DFT results

At the r2SCAN level, Ba8Zn2Ga in C2/m shows a formation energy of -0.13 eV/atom.
According to r²SCAN+rVV10, In3Se in Imma has a width of hyperbolic range of 0.00 eV and a mean interband ε2 from 800 to 2500 nm of 37.
According to r2SCAN, EuAg4In8 in I4/mmm has a resistivity times mean free path along worst axis of 19.8 ×10⁻¹⁶ Ω m².
According to r²SCAN+U, CoPO4 in Pnma has an electron effective mass of 15.00 m_e.
At the r²SCAN+rVV10 level, CaSb3 in C2/m shows a formation energy of -0.52 eV/atom.
According to r2SCAN, RhIr5Ga6 in Cmmm has a unscreened plasma energy of free electrons of 4.78 eV, a least unscreened plasma energy over polarisations of 4.61 eV, a lowest plasmon of 19.81 eV, a sunlight absorbed by an opaque piece of 46 %, a daylight through a 10 nm film of 28 % and a width of hyperbolic range of 0.00 eV.
At the r2SCAN level, Cu2Au4GaSb in R-3m shows a volume of 17.2 Å³/atom.
According to r2SCAN, LaRh4B4 in P42/n has a field gradient Vzz (La) of 15.5 ×10²¹ V/m², a field gradient's asymmetry (La) of 0.00, a quadrupole coupling size (La) of 77.2 MHz, a highest NQR line (La) of 16.5 MHz, a field gradient Vzz (Rh) of 3.23 ×10²¹ V/m² and a field gradient's asymmetry (Rh) of 0.97.
At the r2SCAN level, ZrPd6Al in P4/mmm shows an interband ε2 (3 eV) of 14 and an interband ε2 (5 eV) of 7.6.
At the r²SCAN+rVV10 level, Cs4HTeCl in I4mm shows an energy above hull of 83 meV/atom, a cohesive energy of 2.56 eV/atom, a density of 3.86 g/cm³ and a formation energy with spin-orbit coupling of -1.234 eV/atom.
At the r²SCAN+U level, perovskite potassium vanadium trifluoride shows a volume of 14.2 Å³/atom. As measured, it has a volume of 14.10 Å³/atom (diffraction).
According to r2SCAN, K2NaGdF6 in Fm-3m has a magnetisation of 0.48 T.
According to r2SCAN, Ce5Fe2B6 in R-3m has a magnetisation of 0.049 T and a spin polarisation at Fermi level of -3 %.
At the r2SCAN level, ScAsTe in P4/nmm shows an interband ε2 (3 eV) of 14 and an interband ε2 (5 eV) of 8.3.
According to r2SCAN, Ba6GaGe2 in Immm has an electrons per atom (filled shells, Ba 5p) of 6.0, a band centre from the Fermi level (filled shells, Ba 5p) of -14.09 eV, an electrons per atom (filled shells, Ga 4s) of 1.7, a band centre from the Fermi level (filled shells, Ga 4s) of -5.19 eV, an electrons per atom (filled shells, Ga 4p) of 3.1 and a band centre from the Fermi level (filled shells, Ga 4p) of -0.61 eV.
According to r²SCAN+rVV10, Li2ScGaBr6 in R3 has an electron density of states mass of 8.0 m_e, an effective density of conduction states at 300 K of 5.7e+20 per cm³, a distance to the next conduction band of 0.04 eV, a hole mass of 3.1 m_e, a hole density of states mass of 9.0 m_e and an effective density of valence states at 300 K of 6.8e+20 per cm³.
At the r2SCAN level, Ru3Pt2 in C2/m shows an absorption of a small sphere in water (400 to 700 nm) of 6.2 μm²/μm³ and an absorption of a small sphere in water (700 to 1350 nm) of 1.8 μm²/μm³.
According to r2SCAN, PuTiF7 in P21 has an electron density of states mass of 3.7 m_e, an effective density of conduction states at 300 K of 1.8e+20 per cm³, a distance to the next conduction band of its spin of 0.00 eV, a distance to the conduction bottom of the other spin of 0.22 eV, a hole density of states mass of 28 m_e and an effective density of valence states at 300 K of 3.7e+21 per cm³.
At the r²SCAN+rVV10 level, ZrTa2Se6 in C2/m shows a volume of 23.1 Å³/atom.
According to r2SCAN, perovskite LiNiH3 has a field gradient Vzz (Li) of 0.00 ×10²¹ V/m², a field gradient Vzz (Ni) of 0.00 ×10²¹ V/m², a field gradient Vzz (H) of 1.28 ×10²¹ V/m², a field gradient's asymmetry (H) of 0.00, a quadrupole coupling size (H) of 0.088 MHz and a highest NQR line (H) of 0.066 MHz.
At the r2SCAN level, Rh2VIn in P4/mmm shows a mean Bader charge (Rh) of -0.86 e, a mean Bader charge (V) of 1.19 e and a mean Bader charge (In) of 0.54 e.
According to r²SCAN+U, LiMnPaO5 in C2/c has a mean Bader charge (Li) of 0.88 e, a mean Bader charge (Mn) of 2.02 e, a mean Bader charge (Pa) of 3.00 e and a mean Bader charge (O) of -1.18 e.
At the r²SCAN+U level, EuCuO2 in R-3m shows a quadrupole coupling size (O) of 3.15 MHz and a highest NQR line (O) of 0.944 MHz.
According to r2SCAN, MgRuTaO6 in P42nm has an elastic constant (C11) of 251 GPa, an elastic constant (C12) of 179 GPa, an elastic constant (C13) of 128 GPa, an elastic constant (C33) of 404 GPa, an elastic constant (C44) of 94.9 GPa and an elastic constant (C66) of 194 GPa.
At the r2SCAN level, ScAu2Zn2 in P21/m shows an interband ε2 (3 eV) of 12 and an interband ε2 (5 eV) of 8.3.
At the r2SCAN level, Y2NiGe4 in Amm2 shows a volume of 19.3 Å³/atom.
At the r²SCAN+SOC level, caesium tetrathiomolybdate in Pnma shows a r2SCAN gap with the coupling of 1.98 eV.
According to r²SCAN+rVV10, Lu2Br3 in C2/m has an electron mass (along b) of 0.85 m_e, an electron mass (at 6° from c) of 1.7 m_e and an electron mass (at 6° from the normal to the bc plane) of 3.3 m_e.
At the r2SCAN level, La5Cu5O13 in P4/m shows an electrons per atom (filled shells, O 2p) of 4.9 and a band centre from the Fermi level (filled shells, O 2p) of -3.62 eV.
At the r2SCAN level, Y2AgS in Cmcm shows an absorption of a small sphere in water (400 to 700 nm) of 36 μm²/μm³ and an absorption of a small sphere in water (700 to 1350 nm) of 6.5 μm²/μm³.
At the r2SCAN level, TiVGeC in P-6m2 shows a mean Bader charge (Ti) of 1.51 e, a mean Bader charge (V) of 1.29 e, a mean Bader charge (Ge) of -0.91 e and a mean Bader charge (C) of -1.89 e.
At the r2SCAN level, Sc5Ni4Ge6 in Immm shows a states at the Fermi level of 0.29 per eV per atom.